Within DFT-PBE, A15 Mo3Si (space group No. 223) (-3% biaxial strain in the (110) plane) is found to have a volume of 14.2 Å³/atom. In experiments on unstrained Mo3Si (Pm-3n), the volume is 14.64 Å³/atom (diffraction). Within MACE-MPA-0 (machine-learned potential), ordered Zr0.5Ti0.5Cu (space group No. 99) (remark: without LO-TO splitting) is found to have a highest zone-center phonon frequency of 225 cm-1. Within DFT-PBE, LuSbBi (space group C2) is found to have a density of states within about 0.4 eV of the Fermi level of 0.379 states/eV per atom. A sheet of PdTa2S3Se3 (+1.2% uniaxial strain in its plane, at right angles to a shortest lattice vector) was studied in DFT-PBE, where its density of states within about 0.2 eV of the Fermi level equals 0.139 states/eV per atom, its energy relative to the unstrained cell equals 1.199 meV/atom and its uniaxial stress, positive in tension equals 0.974 N/m. the gallium lutetium oxide GaLuO3 (space group No. 44) was studied in MACE-MPA-0+D3(BJ) (machine-learned potential), where its lowest optical phonon at the zone centre (negative if imaginary) equals -96.77 cm⁻¹. Within DFT-PBE, the potassium molybdenum chloride K3Mo2Cl9 (space group No. 194) (+1.2% biaxial strain in the (0001) plane) is found to have a volume of 28.6 Å³/atom. In the lab, unstrained K3Mo2Cl9 (P63/m) shows a volume of 25.91 Å³/atom (diffraction). Within DFT-r2SCAN, Al2CO (space group No. 46) (remark: doubtful: it includes the strain energy of another functional's geometry) is found to have an energy relative to the R3m order of -74.25 meV/atom. intermetallic Ru3Cu4Al3 (space group No. 6) (at 5 GPa) was studied in DFT-r2SCAN, where its calculated band gap equals 0.00 eV. 3C-SiC (space group F-43m) (-1% uniaxial strain along [001]) was studied in PET-OMAD-S (machine-learned potential), where its energy relative to the unstrained cell equals 0.935 meV/atom and its uniaxial stress, positive in tension equals -2.899 GPa. Within PET-OMat-S (machine-learned potential), PtAl2 (space group Fm-3m) (on the lattice of PtIn2) is found to have a lowest optical phonon at the zone centre (negative if imaginary) of 97.32 cm⁻¹. Within r²SCAN+D3(BJ), wurtzite MgO (space group P63mc) (-1% biaxial strain in the (10-10) plane) is found to have a calculated smallest direct gap of 4.275 eV. When unstrained MgO (Fm-3m) is measured, the band gap is 7.8 eV (direct). ordered Ta0.5Nb0.5Te4 (space group No. 89) was studied in DFT-PBEsol, where its volume equals 28.7 Å³/atom.